First-principles data

| compound | space group | system | method | volume per atom [Å³/atom] | experiment |
|---|---|---|---|---|---|
| double perovskite Cs2CuBiCl6 | - | at a pressure of 8 GPa | PBEsol | 23.9 | - |
| cubic cesium potassium manganese fluoride CsKMnF6 | F-43m | - | PBE+U | 18.6 | - |
| Ti4CN3 | Cmmm | -0.8% biaxial strain in the (010) plane | PBEsol | 9.3 | - |
| tetragonal barium hafnium zirconium oxide Ba3HfZr2O9 | P4/mmm | - | PBE | 15.1 | - |
| trigonal lithium barium gallium fluoride LiBaGaF6 | P-31m | - | PBE | 15.7 | - |
| cubic iron aluminum boride Fe3AlB | Pm-3m | - | PET-OMat-S (machine-learned potential) | 11.0 | - |
| hcp Al | P63/mmc | - | PBEsol | 16.3 | Al (Fm-3m): volume 16.41 Å³/atom (diffraction) |
| orthorhombic hafnium tantalum vanadium silicide HfTaV2Si4 | Pmmm | - | PBE | 14.9 | - |
| monoclinic LuScSi2O7 | C2 | - | MACE-MPA-0 (machine-learned potential) | 12.3 | - |
| GaIn3As2Sb2 | P3m1 | - | PBEsol | 30.0 | - |
| PbCdI4 | P4/mmm | - | optB88-vdW | 39.0 | - |
| monoclinic tungsten molybdenum chromium nitride W2Mo5CrN8 | Pm | under uniaxial strain of -3% in the [010] direction | SevenNet-0 (machine-learned potential) | 10.0 | - |
| cubic cesium erbium bromide Cs3ErBr6 | Fm-3m | - | SevenNet-l3i5 (machine-learned potential) | 47.6 | - |
| orthorhombic Pt-Cu-Al compound PtCu2Al3 | Fmm2 | - | MACE-MPA-0 (machine-learned potential) | 14.4 | - |
| rhombohedral ordered MnS0.5Te0.5 | R-3m | under uniaxial strain of -1.2% in the [0001] direction | PET-OMat-S (machine-learned potential) | 19.0 | - |
| trigonal Ga3As2Sb | P3m1 | - | PBEsol | 24.6 | - |
| trigonal Si3C | P-3m1 | - | PET-MAD-S 1.6 (machine-learned potential) | 16.6 | - |
| tetragonal CsAuCl3 perovskite | - | - | MACE-MPA-0 (machine-learned potential) | 33.1 | volume 30.49 Å³/atom (diffraction) |
| tetragonal lead aluminum niobium oxide Pb2AlNbO6 | P4/mmm | - | AM05 | 12.2 | - |
| monoclinic Ge8Si7C | Cm | at a pressure of 2 GPa | MS2 | 19.5 | - |
| trigonal BTaC2 | P3m1 | - | PET-OMat-S (machine-learned potential) | 10.5 | - |
| rhombohedral K4ZnAsP | R3m | under uniaxial strain of -1.5% in the [11-20] direction | r2SCAN | 35.0 | - |
| monoclinic aluminum chloride AlCl3 | C2/m | biaxially strained by -1.2% in the (001) plane | PET-MAD-S 1.6+D3(BJ) (machine-learned potential) | 21.6 | unstrained AlCl3 (C2/m): volume 22.09 Å³/atom (diffraction) |
| orthorhombic tungsten titanium oxide WTiO4 | Cmmm | biaxially strained by -0.5% in the (100) plane | PBEsol | 10.6 | - |